{"compound": "In2PAs", "space_group": "R-3m", "method": "vdW-DF", "volume [Å³/atom]": 25}
{"compound": "B6Sb5As", "space_group": "Cm", "method": "GGA-PBEsol", "volume [Å³/atom]": 17}
{"compound": "In", "space_group": "Im-3m", "expt.": "In (I4/mmm): volume = 26.02 Å³/atom (diffraction)", "method": "GGA-PBEsol", "volume [Å³/atom]": 26}
{"compound": "alpha-Ti", "space_group": "P6_3/mmc", "system": "-2.4% biaxial strain in (0001), no Poisson relaxation", "method": "GGA-PBE", "remark": "doubtful", "mean Fermi velocity [10⁵ m/s]": 2.579}